DFT results

C2CrMoTe2 (P2/m) | DFT-PBEsol | atomic volume: 16.2 Å^3/atom
Sc3InO6 (R3), -3.6% uniaxial strain along [0001] | DFT-PBE | atomic volume: 12.1 Å^3/atom
rock-salt AsLa (Fm-3m) | RPBE | atomic volume: 30.5 Å^3/atom [measured: volume = 29.09 Å³/atom (diffraction)]
TiTaGeSi3 (C2), at 3 GPa | DFT-PBE | atomic volume: 14.7 Å^3/atom
Ge3N8Si3 (P-6), at p = 10 GPa | DFT-PBE | atomic volume: 11.1 Å^3/atom
O2Pb3S2Ti3 (C2) | DFT-PBE | atomic volume: 20.2 Å^3/atom
hexagonal diamond Si (P63/mmc) | DFT-PBEsol | atomic volume: 20.1 Å^3/atom [measured: Si (Fd-3m): volume = 20.02 Å³/atom (298 K, diffraction)]
HgSeTeZn (R3m) | MACE-MPA-0 (machine-learned potential) | atomic volume: 30.2 Å^3/atom
LaTe6Y (Amm2), ε_biax = -0.5% in the (001) plane | DFT (LDA) | atomic volume: 29.8 Å^3/atom
Fe3MnSi4Y4 (P-4m2) | DFT-PBEsol | atomic volume: 17.3 Å^3/atom
wurtzite InN (P63mc), -1% uniaxial strain along [0001] | AM05 | atomic volume: 15.4 Å^3/atom [measured: unstrained InN (P63mc): volume = 15.39 Å³/atom (diffraction)]
AgCo (R-3m), AFM stacking of FM (0001) layers | DFT-PBEsol | atomic volume: 13.7 Å^3/atom
BaSrHfSnO6 (P42/mmc), -1.5% biaxial strain in the (001) plane | DFT-PBEsol | atomic volume: 13.6 Å^3/atom
Ba3CoO6Pt (C2/c) | PBE+U | atomic volume: 15.7 Å^3/atom
Pt2SnTaTe8 (P2/m) | DFT-r2SCAN (remark: doubtful: it relaxed to a cell whose proportions differ from the given one's by over 8%) | atomic volume: 29.5 Å^3/atom
AuCu2 (I4/mmm), +0.5% [110] uniaxial strain | DFT-PBE | atomic volume: 14.1 Å^3/atom
antiperovskite AlNSc3 | DFT (LDA) | atomic volume: 16.2 Å^3/atom
CoGeRuSi (Pmn2_1) | DFT-PBEsol | atomic volume: 13.0 Å^3/atom
A15 IrTi3, -0.8% [111] uniaxial strain | DFT-PBE | atomic volume: 15.8 Å^3/atom [measured: unstrained IrTi3 (Pm-3n): volume = 15.64 Å³/atom (diffraction)]
Ag5CuSn2 (Pmm2), -4.5% [100] uniaxial strain | DFT-PBEsol | atomic volume: 17.4 Å^3/atom
BiMgO5V (P2_1/c), ε_biax = +0.8% in the (001) plane | DFT-PBEsol | atomic volume: 14.0 Å^3/atom
Al5AuCo4 (Cm) | PET-OMat-S (machine-learned potential) | atomic volume: 13.7 Å^3/atom
chalcopyrite AgAlSe2 (I-42d), +3% biaxial strain in the (110) plane | DFT-PBE | atomic volume: 26.1 Å^3/atom [measured: unstrained AgAlSe2 (I-42d): volume = 23.83 Å³/atom (diffraction)]
HfO8SiTi2 (Pm), +3% [010] uniaxial strain | MACE-MPA-0+D3(BJ) (machine-learned potential) | atomic volume: 10.4 Å^3/atom
CuGaNi4Se8 (F-43m), ε_biax = +1.5% in the (110) plane | DFT-PBEsol | atomic volume: 18.6 Å^3/atom
In2O3 (Pbcn) | PET-MAD-S 1.6 (machine-learned potential) | atomic volume: 12.3 Å^3/atom [measured: In2O3 (R-3c): volume = 12.61 Å³/atom (diffraction)]
NbO10Ta3 (Pm), ε_biax = +0.8% in the (001) plane | PET-MAD-S 1.6 (machine-learned potential) | atomic volume: 14.0 Å^3/atom
TiWZn6 (P4/mmm) | DFT (LDA) | atomic volume: 13.6 Å^3/atom
GeSi (Pmm2) | SevenNet-l3i5 (machine-learned potential) | atomic volume: 22.0 Å^3/atom
BiLi2O6Sb (P4/m) | DFT (LDA) | atomic volume: 11.7 Å^3/atom
Bi2GeSeTe3 (Imm2) | DFT-PBE | atomic volume: 34.4 Å^3/atom
F8HfSn (P2) | PBE+D3(BJ) | atomic volume: 13.7 Å^3/atom